DFT results

Calculations on Mg2 S7 Zn5 (space group R3m, no. 160) with MACE-MPA-0 (machine-learned potential) yield an average volume per atom of 21.1 Å³/atom.
As measured, SiSe2 (Ibam) has a volume of 28.25 Å³/atom (diffraction). Calculations on silicon(IV) selenide (SiSe$_2$) (space group P$\bar{3}$m1, no. 164) with optB88-vdW yield an average volume per atom of 22.4 Å³/atom.
With HSE06, we obtain for Al1 Li1 Mg1 Zn3 (space group R3m, no. 160) an average volume per atom of 16.7 Å³/atom.
Calculations on Ge2Sn3 (space group R3m) with GFN1-xTB (tight binding) yield an average volume per atom of 29.4 Å³/atom.
When CuO (C2/c) is measured, the volume is 10.13 Å³/atom (diffraction). With r²SCAN+D3(BJ), we obtain for copper monoxide (CuO) (space group P3$_2$21, no. 154) an average volume per atom of 9.2 Å³/atom.
Calculations on La3 P4 Sn1 (space group Pm$\bar{3}$m, no. 221) with SCAN yield an average volume per atom of 26.9 Å³/atom.
Calculations on Ag2 Cl6 K1 Y1 (space group R$\bar{3}$, no. 148) with SevenNet-l3i5 (machine-learned potential) yield an average volume per atom of 31.3 Å³/atom.
Calculations on Ga2 Ir1 Sc1 (space group Cmcm, no. 63) (at 6 GPa) with HISS yield an average volume per atom of 15.9 Å³/atom.
Calculations on Ga1 Pt1 Si1 (space group F$\bar{4}$3m, no. 216) with PET-MAD-S 1.6 (machine-learned potential) yield an average volume per atom of 16.6 Å³/atom.
With PET-MAD-S 1.6 (machine-learned potential), we obtain for Al1 In1 S1 Si1 (space group Cc, no. 9) an average volume per atom of 24.2 Å³/atom.
Calculations on As2 Ba1 O8 Zr1 (space group C2/m, no. 12) with PBEsol yield an average volume per atom of 15.9 Å³/atom.
With WC, we obtain for Br6 Li1 Rb1 Te1 (space group P312, no. 149) an average volume per atom of 36.3 Å³/atom.
With PBEsol, we obtain for Cd2 Hg1 Mg2 Te5 (space group R3m, no. 160) (-2.4% biaxial strain in the (0001) plane) an average volume per atom of 33.0 Å³/atom.
In the lab, CrSi2 (P6422) shows a volume of 12.02 Å³/atom (diffraction). With HSE06, we obtain for CrSi2 (space group P4/mmm) (remark: not the ground state) an average volume per atom of 13.5 Å³/atom.
Measurements on MgTi2O5 (Cmcm) find a volume of 11.37 Å³/atom (diffraction). With mBEEF, we obtain for karrooite (MgTi2O5) (space group Cmcm) an average volume per atom of 11.3 Å³/atom.
With r²SCAN+D3(BJ), we obtain for Ag3 Ge2 Li1 O6 (space group P2$_1$, no. 4) an average volume per atom of 13.2 Å³/atom.
Calculations on zinc metatitanate (ZnTiO$_3$) (space group P$\bar{1}$, no. 2) (+2% biaxial strain in the (001) plane) with SevenNet-0 (machine-learned potential) yield an average volume per atom of 15.0 Å³/atom.
Calculations on rock-salt InSe (space group Fm-3m) (+1% uniaxial strain along [001]) with PBEsol yield an average volume per atom of 24.5 Å³/atom.
Calculations on InGaSTe (space group P-3m1) (-1% biaxial strain in the (0001) plane) with PBEsol+D3 yield an average volume per atom of 26.3 Å³/atom.
With r2SCAN, we obtain for F6 Ni2 Sr1 (space group P$\bar{3}$1m, no. 162) an average volume per atom of 13.8 Å³/atom.
Calculations on Cu1 Ge1 Zn2 (space group P6$_3$/mmc, no. 194) with SevenNet-l3i5 (machine-learned potential) yield an average volume per atom of 15.4 Å³/atom.
With r²SCAN0, we obtain for Cd4 Pb2 Se5 Te1 (space group P3m1, no. 156) (at 0.5 GPa) an average volume per atom of 32.4 Å³/atom.
With MACE-MPA-0 (machine-learned potential), we obtain for L12 Au$_3$Ni an average volume per atom of 16.3 Å³/atom.
With LDA, we obtain for In2Ga2S3Te (space group P3m1) an average volume per atom of 24.9 Å³/atom.
With PBEsol, we obtain for MnHfF6 (space group P-1) an average volume per atom of 17.2 Å³/atom.
In experiments on NbTe2 (C2/m), the volume is 26.20 Å³/atom (diffraction). With HSE06+D3(BJ), we obtain for niobium(IV) telluride (NbTe$_2$) (space group P6$_3$/mmc, no. 194) an average volume per atom of 23.8 Å³/atom.
Calculations on Ge3 Si5 (space group P$\bar{4}$3m, no. 215) with r2SCAN yield an average volume per atom of 21.0 Å³/atom.
Calculations on Cd1 Li1 O2 Rb1 (space group P3m1, no. 156) with MACE-MPA-0 (machine-learned potential) yield an average volume per atom of 16.3 Å³/atom.
Calculations on Al6 As1 P5 (space group C222, no. 21) (at 3 GPa) with r2SCAN yield an average volume per atom of 20.2 Å³/atom.
With PBEsol, we obtain for Ag1 N1 Sn1 Sr2 (space group P4/mmm, no. 123) an average volume per atom of 24.0 Å³/atom.
In experiments on LiO (P63/mmc) at ambient pressure, the volume is 8.37 Å³/atom (diffraction). Calculations on dilithium peroxide (LiO) (space group P$\bar{6}$2m, no. 189) (at 3 GPa) with AM05 yield an average volume per atom of 8.1 Å³/atom.
With PET-MAD-S 1.6+D3(BJ) (machine-learned potential), we obtain for CsPbSe3 (space group P-1) an average volume per atom of 37.0 Å³/atom.